First-principles data

## Li3P (P63/mmc)
HSE06+D3 results
theoretical energy gap: 1.12 eV

## orthorhombic Sc5Si2Sb2 (Cmce, No. 64)
r2SCAN+rVV10 results
theoretical energy gap: 0.00 eV

## Sc2GeSe (R-3m)
HSE06 results
theoretical energy gap: 0.00 eV

## trigonal BaZnOTe (P3m1, No. 156)
evGW0 results
theoretical energy gap: 3.46 eV

## orthorhombic Sc7PS5 (Cmcm, No. 63)
LDA results
theoretical energy gap: 0.00 eV

## rhombohedral magnesium thioaluminate (R-3m, No. 166)
HSE06 results
theoretical energy gap: 2.98 eV
observed: MgAl2S4 (Pnma): band gap = 4.14 eV (single crystal, 300 K, optical energy gap)

## monoclinic AgMgGaTe3 (Cm, No. 8)
DD-r2SCANH with spin-orbit coupling results
theoretical energy gap: 1.18 eV

## tetragonal TiGeO4 (I41md, No. 109)
r2SCAN results
theoretical energy gap: 1.87 eV

## rhombohedral GaAlSb2 (R3m, No. 160)
G0W0 with spin-orbit coupling results
theoretical energy gap: 0.98 eV

## LuAP perovskite
an optimally tuned hybrid with spin-orbit coupling results
theoretical energy gap: 8.89 eV

## trigonal K2BaO2 (P-3m1, No. 164)
DD-RSH-CAM with spin-orbit coupling results
theoretical energy gap: 5.30 eV

## orthorhombic Gd3ScO6 (Cmc21, No. 36)
HSE06 results
theoretical energy gap: 5.23 eV

## monoclinic BaPbGeO5 (C2/c, No. 15)
HSE06 results
theoretical energy gap: 2.58 eV

## tetragonal Ga2SiTe (I-42d, No. 122)
r2SCANh results
theoretical energy gap: 1.52 eV

## orthorhombic LaYTe3 (Cmcm, No. 63)
HSE06 results
theoretical energy gap: 0.61 eV

## LiGaO2 (Pna21)
HSE06 results
theoretical energy gap: 5.12 eV
observed: band gap = 5.6 eV (orthorhombic)

## triclinic Rb4In2S5 (P-1, No. 2)
HSE06 results
theoretical energy gap: 3.15 eV

## Ag3SnTe3 (R-3)
HSEsol results
theoretical energy gap: 0.00 eV

## N3SO2F (Cc)
TASK results
theoretical energy gap: 5.47 eV

## triclinic Ba3Sb2O6 (P-1, No. 2)
r2SCAN results
theoretical energy gap: 3.17 eV

## SrIn2P2 (P63/mmc)
HSE06 results
theoretical energy gap: 0.97 eV

## rhombohedral Bi2MgSe4 (R-3m, No. 166)
r2SCAN+rVV10 results
theoretical energy gap: 1.02 eV

## IOF3 (P212121)
HSE06+D3 results
theoretical energy gap: 5.01 eV

## CdSe (P63mc)
an optimally tuned hybrid with spin-orbit coupling results
theoretical energy gap: 1.92 eV
observed: CdSe (phase not stated): band gap = 1.8 eV (300 K, direct; wurtzite or zinc blende not distinguished)

## tetragonal Ba3NiO5 (I4/mcm, No. 140)
r2SCAN results
theoretical energy gap: 0.00 eV

## tetragonal Ba3SnN (P4/mmm, No. 123)
HSE06 results
theoretical energy gap: 0.00 eV

## Tl3NbSe4 (I-43m)
HSEsol results
theoretical energy gap: 2.57 eV

## tetragonal Ag2GaBSe4 (I-4, No. 82)
DD-RSH-CAM with spin-orbit coupling results
theoretical energy gap: 2.28 eV

## tetragonal AgCu2SbS4 (I-42m, No. 121)
HSE06 results
theoretical energy gap: 0.72 eV

## rhombohedral Ba3Sc4O9 (R-3, No. 148)
r2SCAN results
theoretical energy gap: 4.10 eV

## monoclinic Ca2Ge2As3P (C2, No. 5)
HSE06 results
theoretical energy gap: 1.17 eV

## tetragonal Ga4SiSb2Te (I-42m, No. 121)
r2SCAN+rVV10 results
theoretical energy gap: 0.70 eV